[HSE06@PBE] trigonal indium gallium phosphide InGaP2 in P3m1, #156, (0001) plane strained biaxially by -4.5%, remaining dimensions unchanged: calculated band gap = 1.57 eV; vs experimental value: unstrained InGaP2 (alloy, F-43m): band gap = 1.9 eV (295 K)
[GW (G₀W₀@HSE06)] orthorhombic B4BiAsSb2 in Amm2, #38, biaxial ε∥ = -1.6%, (001) plane: calculated band gap = 0.91 eV
[HSEsol] tetragonal niobium cobalt selenide NbCoSe2 in P-4m2, #115, biaxial ε∥ = +3.6%, (001) plane: calculated band gap = 0.00 eV
[HSE06 hybrid DFT] trigonal IrRbSbO6 in P312, #149: calculated band gap = 1.26 eV
[r²SCAN+rVV10] monoclinic Pb3TeSeI2 in Cm, #8: calculated band gap = 1.56 eV
[rSCAN] SrAl2S4 in I422, on the lattice of BaAl2S4: calculated band gap = 4.13 eV
[DD-RSH-CAM] BaSnO3 in R-3, at 5 GPa: calculated band gap = 5.95 eV; vs experimental value: BaSnO3 (cubic): band gap = 2.95 eV (single crystal, indirect, undoped, optical absorption)
[r2SCAN meta-GGA] cubic strontium cobalt niobium oxide Sr2CoNbO6 in Fm-3m, #225 (remark: doubtful: two programs disagree under PBEsol): calculated band gap = 1.49 eV
[GGA-PBEsol] monoclinic strontium hafnium ruthenium oxide Sr2HfRuO6 in C2/m, #12, at a pressure of 10 GPa: calculated band gap = 0.00 eV
[HSE06 hybrid DFT] orthorhombic Pt-In-Sn compound Pt4In3Sn in Fmmm, #69, with the lattice vectors of Pt4In3Ga: calculated band gap = 0.00 eV
[r2SCAN meta-GGA] monoclinic lutetium rhenium carbide Lu2Re2C3 in C2/m, #12: calculated band gap = 0.00 eV
[HSEsol] cubic cesium rubidium cobalt oxide Cs2RbCoO6 in Fm-3m, #225: calculated band gap = 0.96 eV